DFT results

Formula & Space group & Case & observed & Theory & Remark & Result \\
\hline
Pd$_7$Gd$_3$P$_4$ & No. 12 & - & - & PBE+U & - & maximum spin magnetic moment on a single atom 6.900 Bohr magnetons \\
B$_4$PN$_3$ & No. 215 & - & - & MACE-MPA-0 (machine-learned potential) & - & softest optical mode frequency at q = 0 (negative if unstable) 367.2 1/cm \\
FeCrAs & No. 189 & - & ordered moment 1.38 μB (single crystal, for Cr, 2.5 K, single-crystal neutron diffraction) & DFT (PBE) & not the ground state & density of states within about 0.2 eV of the Fermi energy 0.925 states/eV per atom; spin polarisation in the vicinity of the Fermi level 26.51 %; maximum spin magnetic moment on a single atom 2.392 Bohr magnetons \\
TiLa$_2$Ca & No. 164 & in the CaLa$_2$Zr lattice & - & optB88-vdW & - & density of states within about 0.2 eV of the Fermi energy 1.470 states/eV per atom; Fermi-surface average of v$_F$ 2.352 10⁵ m/s \\
PbSnTi2O6 & P4/mmm & - & - & revPBE & doubtful & electron effective mass m* 0.68 mₑ \\
MgPb$_2$S$_2$Se & No. 164 & (0001) biaxial strain, ε$_∥$ = +3%, ε$_⊥$ = 0 & - & PBE0 & - & theoretical energy band gap 1.76 eV \\
O3-type NaCrS2 & R-3m & - & volume 17.67 Å³/atom (4 K, diffraction) & DFT (PBEsol) & - & volume 17.4 Å³/atom \\
beta-cristobalite SiO$_2$ & No. 227 & uniaxially strained by +2.4% along [111], zero transverse strain & - & non-SCC DFTB (tight binding) & - & softest optical mode frequency at q = 0 (negative if unstable) -69.08 1/cm \\